When the (0001) surface of AlGeTe3 [P-31m] is calculated with r2SCAN+rVV10, the γ_surf is 0.1 J m-2.
We ran DFT-HSE06 on MgSc2O4 [Fd-3m] and found that its calculated lowest direct bandgap is 5.73 eV.
We ran DFT-r2SCAN on orthorhombic ZrNbP [Pnma] and found that its calculated density is 6.96 g/cc, its formation energy ΔEcp relative to the most competing phases is -85 meV per atom, its cohesive energy Ec is 6.36 eV/atom and its N(EF) is 0.45 per eV per atom.
When the (10-12) face of hexagonal Ti3Nb2Ge3 [P6_3/mcm] is calculated with DFT-r2SCAN, the WF is 4.2 eV.
When La5Ge6 [Cmmm] is calculated with DFT-r2SCAN, the modulus of rigidity (G) is 35.7 GPa and the elastic modulus is 91 GPa.
We ran DFT-r2SCAN on Zr4SiC3 [P63/mmc] and found that its bulk elastic modulus is 186 GPa.
We ran r2SCAN+rVV10 on the (100) face of tetragonal ordered InSb0.5As0.5 [P-4m2] and found that its γ_surf is 0.6 J m-2.
When the (112) face of orthorhombic LaZn3As3 [Pnma] is calculated with r2SCAN+rVV10, the γ_surf is 0.8 J m-2.
When orthorhombic HoFeO3 (holmium ferrite) [Pnma] is calculated with DFT-r2SCAN, the average volume per atom is 11 Å3/atom. Experimentally, it has a volume of 11.22 Å³/atom (diffraction).
When monoclinic sodium metathioantimonite is calculated with r2SCAN+rVV10, the bulk elastic modulus is 30 GPa.
When triclinic KGeH2 [P1] is calculated with DFT-HSE06, the calculated lowest direct bandgap is 2.60 eV.
When tetragonal PdCrTiO6 [P4_2nm] is calculated with r2SCAN+U, the magnetic moment per atom is 0.2 μB per atom.